DFT results

NiZnAl4 (#141) by r2SCAN -> volume 16 Å³ per atom
Sr2CN2F2 (#164), -0.5% uniaxial strain along [1-100] by HISS (remark: without LO-TO splitting) -> highest zone-center phonon 2204 cm⁻¹
Sc3SiTe2 (#71) by PET-OMAD-S (machine-learned potential) -> formation energy -1.1 eV per atom
TiW3N4 (#187) by r2SCAN -> calculated band gap 0.0 eV
MoNb2N3 (Cm) by r2SCAN -> volume 11 Å³ per atom
CaAg2TiS4 (#82) by r2SCAN (remark: without LO-TO splitting) -> highest zone-center phonon 406 cm⁻¹
CrFeCoGe (F-43m) by PET-OMat-S (machine-learned potential) -> bulk modulus 141 GPa
AgF2 (P21/c) by PET-OMat-S (machine-learned potential) -> volume 16 Å³ per atom; vs lab value: AgF2 (Pbca): volume 13.59 Å³/atom (diffraction)
MgSnTe (#216) by PBEsol -> density 4.765 g/cm³, mean distance to the nearest neighbour 3.129 Å, lattice constant a 7.226 Å, mean distance from the Sn site to its 8 nearest neighbours 3.129 Å
ordered Sr0.5Ca0.5Au (#225) by r2SCAN (remark: without LO-TO splitting) -> highest zone-center phonon 168 cm⁻¹
VN2S6 (#146) by HSE06+D3(BJ) -> density of states within about 0.2 eV of the Fermi level 0.311 states/eV per atom
V2Rh3 (#71) by r2SCAN -> lattice constant a 2.728 Å, lattice constant b 3.558 Å, lattice constant c 13.95 Å, density 10.07 g/cm³, mean distance to the nearest neighbour 2.580 Å, shortest distance from V to its first shell of neighbours 2.554 Å
Rh2SnPb3 (#224) by HSE06 -> calculated band gap 0.0 eV
In2Ga2As3Sb (P3m1) by r2SCAN -> formation energy -0.3 eV per atom
CaReF6 (R-3) by r2SCAN -> formation energy -3.1 eV per atom
Fe3In (#221) by PBEsol -> lowest optical phonon at the zone centre (negative if imaginary) 137.7 cm⁻¹
Rb2In2PbSn (#99) by WC (remark: doubtful: it includes the strain energy of another functional's geometry) -> formation energy -0.2 eV per atom
ZrSi2C3 (Imm2) by r2SCAN -> formation energy -0.2 eV per atom
Zn3Al (P-1) by vdW-DF-cx (remark: doubtful: it relaxed to a cell whose proportions differ from the given one's by over 8%) -> volume 15 Å³ per atom
Li4SrSb2 (#166) by HSE06 -> lowest optical phonon at the zone centre (negative if imaginary) 65.47 cm⁻¹
Y4Zr2CN5 (#12) by r2SCAN -> volume 14 Å³ per atom
A15 Nb3Ir by LAK -> density of states within about 0.4 eV of the Fermi level 0.621 states/eV per atom
Ti2Si3C5 (I-4m2) by MACE-MPA-0 (machine-learned potential) -> formation energy -0.1 eV per atom
Ga6N2P3As (#156), +1% biaxial strain in the (0001) plane by LDA -> volume 17 Å³ per atom
Ga4GeAs2Se (I-42m) by SevenNet-0 (machine-learned potential) -> elastic constant C44 21.65 GPa, Poisson's ratio (Hill average) 0.319, longitudinal speed of sound in a polycrystal 3.821 km/s, transverse speed of sound in a polycrystal 1.968 km/s, elastic Debye temperature 227.5 K
LiGaS2 (I-42d), on the lattice of LiAlS2 by TASK -> calculated band gap 4.8 eV; vs lab value: LiGaS2 (Pna21): optical gap 4.02 eV (at 80 K, from a Tauc plot of absorption, on a single crystal)
Ta2PtPd (Cmmm) by HSE06 -> formation energy -0.6 eV per atom
V2Al (I4/mmm) by PBEsol -> bulk modulus 160 GPa
K3AuSe2 (#167) by ωB97X -> calculated smallest direct gap 7.438 eV
PSe2 (#5) by rVV10 -> volume 27 Å³ per atom
BeCd4SSe4 (R3m) by PBEsol -> electron effective mass 0.09 electron masses
Mo2PtNi (#47) by PBEsol -> formation energy -0.2 eV per atom